DFT results

Task: estimate the DFT (r2SCAN) result for Ti4GeC2 (#63).
Answer: cell volume per atom 12.9 Å3/atom

Task: estimate the DFT (r2SCAN) result for Na3LaO3 (P-31m).
Answer: cell volume per atom 15.6 Å3/atom

Task: estimate the DFT (r2SCAN) result for TiIrZn (#62).
Answer: cell volume per atom 14.7 Å3/atom

Task: estimate the DFT (r2SCAN) result for LaNi2Al3 (P6/mmm).
Answer: cell volume per atom 16.8 Å3/atom
In the lab, LaNi2Al3 (Cmcm) shows a volume of 17.06 Å³/atom (diffraction).